Computed values

| Crystal | Symmetry | System | experimental value | Theory | Calculated E$_{gap}$ [eV] |
|---|---|---|---|---|---|
| orthorhombic ordered Si$_{0.5}$Ge$_{0.5}$O$_{2}$ | Cmmm, orthorhombic | ε$_{biax}$ = -2.25% in the (001) plane, all other strains zero | - | PBEsol | 3.63 |
| monoclinic CaHBO$_{3}$ | P2$_{1}$/c, monoclinic | biaxially strained by +2% in the (001) plane | - | HSE06@PBE | 6.58 |
| tetragonal barium orthotitanate | I4/mmm, tetragonal | - | - | LDA | 1.72 |
| cubic perovskite cesium calcium fluoride | Pm$\bar{3}$m, cubic | - | - | HSE06 | 9.32 |
| α-Ga2O3 | R-3c | - | band gap 5.1 eV (α, corundum) | mBJ | 4.51 |
| trigonal Ge$_{2}$SbAsTe$_{5}$ | P3m1, trigonal | biaxially strained by +1% in the (0001) plane | - | GLLB-SC | 0.34 |
| rhombohedral phosphorus triiodide | R$\bar{3}$, rhombohedral | - | - | HSE06@PBE | 2.62 |
| orthorhombic Ru$_{2}$SrPbO$_{6}$ | Imm2, orthorhombic | - | - | PW91 | 0.00 |
| LaNi2P2 | I4/mmm | +3.6% shear strain between [110] and [001] | unstrained LaNi2P2 (I4/mmm): band gap 0 eV (metallic, no gap) | r2SCAN | 0.00 |
| rhombohedral AlGa$_{2}$InSb$_{4}$ | R3m, rhombohedral | - | - | HSE06 | 0.58 |
| monoclinic VTiHf$_{2}$O$_{8}$ | C2/m, monoclinic | - | - | r2SCAN | 0.58 |
| rhombohedral InBPSb | R3m, rhombohedral | - | - | PBE | 0.50 |
| orthorhombic TiLa$_{2}$O$_{5}$ | - | -2% axial strain in the [100] direction | - | PBE | 3.36 |
| monoclinic SbGaSe$_{2}$Te | Pm, monoclinic | - | - | r2SCAN+D4 | 0.00 |
| orthorhombic NbTaO$_{5}$ | Pmm2, orthorhombic | -3% uniaxial deformation along [001], cell otherwise fixed | - | PBE | 1.78 |
| NbVW2 | P2/m | +2.4% uniaxial strain along [010], other dimensions held | - | PBE | 0.00 |